DFT results

Formula, Space group, System, Method, Remark, Result, measured
CsRbSnClI5, Imm2, -, LAK, doubtful: it includes the strain energy of another functional's geometry, formation energy from the elements -1.29 eV atom⁻¹, -
CuAu-ordered AlGaAs2, P-4m2, -, MACE-MPA-0 (machine-learned potential), -, volume 23.6 Å³ per atom, -
SnGeBi2Te5, "R3m, No. 160", -, optB88-vdW, -, formation energy from the elements -0.21 eV atom⁻¹, -
Ti3Co3Ge2Si, "P-6, No. 174", under an applied pressure of 4 GPa, PBEsol, -, average DOS within approximately ±0.2 eV of the Fermi level 0.748 states/eV per atom, -
SnZrS2Se2, -, sheet, r2SCAN, doubtful, electron work function 6.15 eV, -
ordered AlSb0.5As0.5, "F-43m, No. 216", -, PBEsol, -, formation energy from the elements -0.23 eV atom⁻¹, -
AuScF4, "R-3m, No. 166", -, SevenNet-l3i5 (machine-learned potential), -, stiffness matrix element C11 85.31 GPa; stiffness matrix element C12 64.99 GPa; stiffness matrix element C13 45.57 GPa; stiffness matrix element C33 86.95 GPa; stiffness matrix element C44 -149.3 GPa, -
CsGeI3, R3m, -, optB86b-vdW, -, calculated smallest valence-to-conduction band gap at the same k-point 0.804 eV, band gap = 1.63 eV
wurtzite gallium monophosphide, -, +2% (10-10) biaxial strain, r2SCAN, -, lowest q = 0 optical phonon frequency ν_opt (minus sign if imaginary) 83.03 cm^-1, -
cotunnite-type calcium difluoride, -, -, LDA, -, calculated band gap 7.44 eV, CaF2 (Fm-3m): band gap = 12.0 eV
Ti5HfCN5, "Cm, No. 8", +1% strain applied along the [100] axis, PBE, -, distance from hafnium to the furthest atom in its first coordination sphere 2.228 Å; ⟨ε_⊥⟩ -0.180 %, -
sodium hydride, "Fm-3m, No. 225", -0.75% (001) biaxial strain, PBE, -, volume 13.6 Å³ per atom, unstrained NaH (Fm-3m): volume = 14.53 Å³/atom (diffraction)
TaNbBi2, Imm2, -, PET-MAD-S 1.6 (machine-learned potential), -, polycrystalline shear modulus in the Voigt-Reuss-Hill approximation 64.62 GPa; polycrystalline Young's modulus (Hill) 164.8 GPa; Hill-averaged Poisson ratio 0.275; longitudinal wave velocity of the polycrystalline aggregate 4.078 km/s; v_t (polycrystal) 2.272 km/s; elastic Debye temperature θ_D 265.1 K, -
aluminium orthophosphate, "I-4, No. 82", -, PBE0@PBE, -, calculated band gap 8.33 eV, AlPO4 (phase not stated): optical gap = 8.1 eV
NaMgNdHg, F-43m, "+2% uniaxial strain along [001], other dimensions held", r2SCAN, not the ground state, average DOS within approximately ±0.2 eV of the Fermi level 1.845 states/eV per atom; average Fermi velocity 1.728 10⁵ m/s; spin polarization near the Fermi level 49.07 %; maximum local spin moment 3.297 μB; strain energy 0.507 meV per atom; tension-positive uniaxial stress 0.545 GPa, -
ordered Si0.5Ge0.5, "Pmm2, No. 25", +1.5% (001) biaxial strain, Tersoff (force field), -, strain energy 4.381 meV per atom; average of the two in-plane principal stresses (tension taken as positive) 2.166 GPa, -